First-principles data

compound	symmetry	system	theory	remark	result	experiment
MgGa2S2Te2	#1	-	r2SCAN	-	mean atomic volume 27.4 Å^3/atom	-
AgAlS2	P3m1	Li substituting for Ag, 1 in 9	PBEsol	-	calculated maximum gap around the Fermi energy 1.888 eV; calculated ε(lowest unoccupied) − ε(highest occupied) 1.888 eV	undoped AgAlS2 (I-42d): band gap 3.13 eV (single crystal, room-temperature gap)
Mg2CdZnO4	Pm	neutral Mg vacancy (site 1 of 4), 32-atom cell	r2SCAN	-	mean outward displacement of first-shell atoms from the defect site 0.228 Å; displacement d_max of the most displaced host atom 0.436 Å	-
In2HfO5	-	(001)-oriented film, about 11 Å thick (on the ordered crystal's own axes), with V for the outermost In	r2SCAN	-	net magnetic moment μ 0.25 Bohr magnetons per atom	-
LiF2H	#166	neutral H vacancy defect, 32-atom cell, from the pure elements	PBEsol	-	defect formation enthalpy ΔHf 4.17 eV	-
Cu2CdSiS4	#31	Hf replacing Cu, 1 in 8	r2SCAN	-	substitutional energy 1.71 eV	-
chalcopyrite AgInSe2	I-42d	-	HSE06	-	calculated maximum gap around the Fermi energy 0.934 eV; calculated ε(lowest unoccupied) − ε(highest occupied) 0.934 eV	band gap 1.24 eV (chalcopyrite, 300 K)
Cu2ZrSSeTe	#2	neutral Cu antisite on the S site, 24-atom cell	LDA	-	calculated maximum gap around the Fermi energy 0.206 eV; calculated ε(lowest unoccupied) − ε(highest occupied) 0.000 eV	-
(11-20)-oriented CdHg4Se2Te3 surface	#160	4.5 Å film	r2SCAN	-	electron affinity (EA) 3.85 eV	-
Ti2TaSi6	#21	Hf replacing Ta, 1 in 4	r2SCAN+SOC	doubtful: it includes the strain energy of another functional's geometry	substitutional energy 0.35 eV	-
Sr6Te2SeI6	C2/m	-	MACE-MPA-0+D3(BJ) (machine-learned potential)	-	formation enthalpy -1.97 eV atom⁻¹	-
Pt2Si3	#194	Ge replacing Pt, 1 in 12	OFR2	-	DOS within ~0.4 eV of EF 0.280 states/eV per atom	-
SrAuZn	#62	-	r2SCAN	-	mean atomic volume 23.7 Å^3/atom	-
Ti3TaCo8	#115	-	PBEsol	-	DOS within ~0.4 eV of EF 1.402 states/eV per atom; spin polarization near the Fermi level -5.15 %; highest spin moment of any atom 0.162 Bohr magnetons	-
orthorhombic barium orthosilicate	#62	Sr replacing Ba (7-fold site), 1 in 8	SOGGA11	doubtful: it includes the strain energy of another functional's geometry	substitutional energy -0.05 eV	-
Cu2AgInTiSe4	#111	-	PBEsol	doubtful: the cell and its end members may not have kept one structure	enthalpy of mixing ΔH_mix from the P-43m end members Ag3InTiSe4 and Cu3InTiSe4 -21.44 meV/atom	-
V3PN	Cmcm	(110) surface, 5.9 Å film	HSE06	doubtful: it includes the strain energy of another functional's geometry	surface energy 2.22 J m-2	-
In3Ga5Se6S2	#6	neutral In antisite on the Ga site (site 2 of 5), 32-atom cell, from the pure elements	r2SCAN+D3(BJ)	-	defect formation enthalpy ΔHf 0.08 eV	-
Co4Pt5Ni4	I4/m	-	PET-OMat-S (machine-learned potential)	-	bulk modulus B 191 GPa	-
SnGeTe3	Ima2	(010) surface, 12.6 Å film	HSE06	doubtful	WF 4.60 eV	-
(010)-oriented FeGeOS surface	#19	3.6 Å film	LDA	-	net magnetic moment μ 0.00 Bohr magnetons per atom	-
silicon monoselenide (SiSe)	#36	freestanding sheet, 2 layers	PET-OMAD-S+D3(BJ) (machine-learned potential)	doubtful	cleavage energy Ecl 0.54 J m-2	-
Cu5AuSn2	#38	As replacing Sn (site 2 of 2), 25% As	r2SCAN	-	cell parameter a 4.291 Å; b-axis lattice constant 5.694 Å; ⟨dNN⟩ (dopant site, 12-fold coordination) 2.766 Å; relative change in volume per atom -1.768 %	-
Y2PtGa2	-	(010)-oriented film, about 8 Å thick (on the ordered crystal's own axes)	PBEsol	-	WF 3.83 eV	-
Mo4SSe3Te4	#1	neutral Te vacancy defect (site 2 of 4), 24-atom cell	HSE06	-	calculated maximum gap around the Fermi energy 0.671 eV; calculated ε(lowest unoccupied) − ε(highest occupied) 0.671 eV	-
Nb3TeCl7	-	neutral Cl vacancy defect (site 2 of 3) in a sheet, 33-atom cell	LDA	doubtful: the moment doesn't fit the electron count, so bands are partly filled on this k-mesh	total spin moment per cell 0.708 Bohr magnetons; highest spin moment of any atom 0.074 Bohr magnetons	-
AlSiO3	-	(10-10)-oriented film, about 8 Å thick (on the ordered crystal's own axes), with Te for the outermost O	r2SCAN	-	electron affinity (EA) 2.79 eV	-
K2TeBr4I2	C2/m	-	HSE06	-	calculated electronic band gap 2.58 eV	-
CaLa2Cu4Si4	Immm	-	N12	-	DOS within ~0.4 eV of EF 0.448 states/eV per atom	-
RbNaPtF6	#149	-	LDA	-	calculated maximum gap around the Fermi energy 2.602 eV; calculated ε(lowest unoccupied) − ε(highest occupied) 2.602 eV	-
La3Ag4Sn2Ge2	#12	Al replacing Sn, 1 in 6	rev-vdW-DF2	doubtful: it includes the strain energy of another functional's geometry	substitutional energy 0.28 eV	-
CuPd7Ag10	#1	far pair	HISS	doubtful: it includes the strain energy of another functional's geometry	pair interaction energy E_int (negative values indicate attraction) 0.124 eV	-